First-principles data

Within PBE, Li2CdSiO4 [C2221] (+1% uniaxial strain along [001]) is found to have a largest Cd–ligand distance in the first coordination shell of 2.235 Å and a mean transverse strain ε_trans of -0.339 %. Ni₃Co₂Ru₃ [P-4m2] was studied in r2SCAN (remark: doubtful: it includes the strain energy of another functional's geometry), where its enthalpy of formation equals 0.14 eV per atom. AlCoO₃ [R-3] (at 9 GPa) was studied in PBEsol, where its volumetric strain equals -3.226 %. Within LDA, tetra-auricupride (CuAu) (biaxially strained by -0.5% in the (001) plane) is found to have a lowest optical phonon frequency at Γ (imaginary shown as negative) of 145.3 cm⁻¹. Within PBE+D3(BJ), ordered Hf₀.₅Zr₀.₅Cl₄ [P2] is found to have an a-axis lattice constant of 6.193 Å, a b-axis length of 7.394 Å, a unit-cell parameter c of 6.319 Å, a density of 3.352 g cm⁻³, a mean distance to the closest neighbouring atom of 2.386 Å and an angle β between the conventional lattice vectors a and c of 108.7 °. In experiments on unstrained GaSe (P63/mmc), the volume is 24.24 Å³/atom (diffraction). Within PET-OMat-S+D3(BJ) (machine-learned potential), 3R-gallium selenide (biaxially strained by -3% in the (0001) plane) is found to have an average volume per atom of 23.4 Å³/atom. Experiment gives PbFe0.5Nb0.5O3 (alloy, rhombohedral perovskite, R3) an ordered moment of 2.55 μB (polycrystal, for Fe, 4.2 K, neutron diffraction). NbFePb₂O₆ [P4/mmm] was studied in PBEsol, where its electronic density of states near the Fermi level (within about 0.2 eV) equals 0.325 states/eV per atom, its near-E_F spin polarization equals -48.32 % and its maximum spin magnetic moment on a single atom equals 2.938 Bohr magnetons. nickel chloride [R-3m] (in the NiBr₂ lattice) was studied in rev-vdW-DF2 (remark: without LO-TO splitting), where its maximum zone-center phonon frequency (no LO-TO splitting) equals 236 cm⁻¹. InNa₂Cl₃ [P-3m1] was studied in WC, where its enthalpy of formation equals -1.60 eV per atom. hafnium ditelluride [P-3m1] was studied in optB88-vdW, where its electronic density of states near the Fermi level (within about 0.2 eV) equals 0.229 states/eV per atom and its Fermi-surface average of v_F equals 4.070 10⁵ m/s. Li2Ag [P6/mmm] was studied in PET-MAD-S 1.6 (machine-learned potential), where its Voigt–Reuss–Hill shear modulus equals 14.80 GPa, its Young's modulus (Voigt–Reuss–Hill average) equals 38.56 GPa, its single-crystal elastic constant C11 equals 46.04 GPa, its single-crystal elastic constant C12 equals 22.20 GPa, its single-crystal elastic constant C13 equals 13.75 GPa and its single-crystal elastic constant C33 equals 117.4 GPa. InAl2 [I4/mmm] was studied in PET-OMAD-S (machine-learned potential), where its average volume per atom equals 19.4 Å³/atom. WHfO₄ [Pmmm] was studied in LDA (remark: doubtful: it includes the strain energy of another functional's geometry), where its enthalpy of formation equals -3.00 eV per atom. In2GaAl3N6 [Cm] was studied in PBE, where its calculated VBM–CBM gap equals 1.70 eV. ordered Ga₀.₅Al₀.₅N [P3m1] (uniaxially strained by -1% along [1-100]) was studied in PBEsol, where its lowest optical phonon frequency at Γ (imaginary shown as negative) equals 178.9 cm⁻¹. rock-salt magnesium selenide [Fm-3m] (biaxially strained by +1.2% in the (111) plane) was studied in PBEsol, where its average volume per atom equals 20.5 Å³/atom. ordered Si₀.₅Ge₀.₅ [Cm] (uniaxially strained by -0.8% along [010]) was studied in PBE, where its hole eff. mass (directional harmonic avg.) equals 0.134 mₑ, its elastic strain energy equals 0.750 meV/atom and its tension-positive uniaxial stress equals -1.226 GPa. ordered Cs₀.₂₅K₀.₇₅Cl [R-3m] (uniaxially strained by -0.8% along [11-20]) was studied in PBE+D3(BJ), where its hole eff. mass (directional harmonic avg.) equals 1.867 mₑ. Within PBE, iron phosphate [Cmcm] (under biaxial strain of +2% in the (001) plane, other dimensions fixed) is found to have a magnetic moment per atom of 0.82 μ_B/atom. Measurements on unstrained HgS (F-43m) find a volume of 25.05 Å³/atom (diffraction). Within BLYP, wurtzite mercury sulfide (uniaxially strained by -2.4% along [11-20]) is found to have an average volume per atom of 28.7 Å³/atom. ordered PdGe₀.₅Si₀.₅ [P2₁] was studied in SevenNet-l3i5 (machine-learned potential) (remark: doubtful: it relaxed to a cell whose proportions differ from the given one's by over 8%), where its enthalpy of formation equals -0.41 eV per atom. YHg [R-3m] was studied in r2SCAN, where its electronic density of states near the Fermi level (within about 0.2 eV) equals 0.716 states/eV per atom, its Fermi-surface average of v_F equals 6.102 10⁵ m/s, its Voigt–Reuss–Hill shear modulus equals 24.68 GPa, its Young's modulus (Voigt–Reuss–Hill average) equals 65.16 GPa, its energy relative to the CsCl-type phase equals 141.7 meV/atom and its Poisson's ratio ν_H in the Hill approximation equals 0.320. Within r2SCAN, ordered Hf₀.₅Zr₀.₅N [Pmmn] (biaxially strained by +2% in the (001) plane) is found to have a ⟨σ_∥⟩ (tension positive) of 10.94 GPa. ordered Mg₀.₅Zn₀.₅O [P3m1] (biaxially strained by -3% in the (0001) plane) was studied in rigid-ion Morse (force field), where its elastic strain energy equals 11.89 meV/atom and its ⟨σ_∥⟩ (tension positive) equals -5.675 GPa. Within PET-OMat-S (machine-learned potential), Ga2Al2Sb3As [Fmm2] is found to have an enthalpy of formation of -0.20 eV per atom. Within PBEsol, europium(II) hydride [P4₂/mnm] is found to have a density of 5.296 g cm⁻³, a mean distance to the closest neighbouring atom of 2.272 Å, an a-axis lattice constant of 4.978 Å, a unit-cell parameter c of 3.896 Å and a smallest separation between any europium atom and another atom of 2.272 Å. Ti3Nb2Cr3N8 [Pm] (+1.2% biaxial strain in the (010) plane) was studied in PBEsol, where its largest Ti–ligand distance in the first coordination shell equals 2.193 Å and its lattice strain perpendicular to the (010) planes equals -0.841 %. HfSrSb₆ [Cm] was studied in PBEsol, where its electronic density of states near the Fermi level (within about 0.2 eV) equals 0.480 states/eV per atom. Within PBEsol, WLiO₃ [Pm-3m] is found to have an average volume per atom of 11.5 Å³/atom. Within PBE, ordered Ge₀.₅Si₀.₅O₂ [Imm2] (remark: doubtful: it includes the strain energy of another functional's geometry) is found to have an energy per atom referenced to the P-421m atomic arrangement of 4.564 meV/atom. Within PET-OMAD-S (machine-learned potential), wurtzite boron nitride (biaxially strained by -2.4% in the (0001) plane) is found to have a lowest optical phonon frequency at Γ (imaginary shown as negative) of 443.6 cm⁻¹. Within PBEsol, Fe₂LaSrO₆ [P4/mmm] (uniaxially strained by -1% along [001]) is found to have a calculated VBM–CBM gap of 0.00 eV.